Simulation summary

1. CrTa11 (space group Cmmm), (001) biaxial strain, ε = +1.6%: DFT-r2SCAN cell length a 4.708 Å, cell parameter along the b axis 14.10 Å, c-axis lattice parameter 6.436 Å, D_calc 15.88 g/cm³, mean nearest-neighbor separation 2.799 Å, shortest Cr–neighbor distance in the first coordination shell 2.751 Å
2. AlMn (space group P4/mmm), uniaxially strained by -1.5% along [110]: DFT-PBEsol cell length a 2.714 Å, c-axis lattice parameter 3.451 Å, D_calc 5.352 g/cm³, mean nearest-neighbor separation 2.569 Å, shortest Mn–neighbor distance in the first coordination shell 2.569 Å, distance from Mn to its farthest first-shell neighbor 2.714 Å [lab value: unstrained AlMn (P4/mmm): a = 2.773, c = 3.608 Å (powder, synchrotron X-ray diffraction); unstrained AlMn (τ (L1_0), P4/mmm): density 5.2 g/cm³]
3. CuClI (space group P-1), P-1 order with 54% unlike pairs: DFT-PBEsol cell length a 4.103 Å, cell parameter along the b axis 6.443 Å, c-axis lattice parameter 6.609 Å, D_calc 4.891 g/cm³, mean nearest-neighbor separation 2.362 Å
4. SeO2 (space group P212121), at 2 gigapascals: HSE06+D3 cell length a 4.231 Å, cell parameter along the b axis 4.951 Å, c-axis lattice parameter 7.928 Å, D_calc 4.438 g/cm³, mean nearest-neighbor separation 1.672 Å, shortest O–neighbor distance in the first coordination shell 1.620 Å [lab value: SeO2 (selenolite, tetragonal, P42/mbc) at ambient pressure: density 4.161 g/cm³ (299 K, X-ray diffraction)]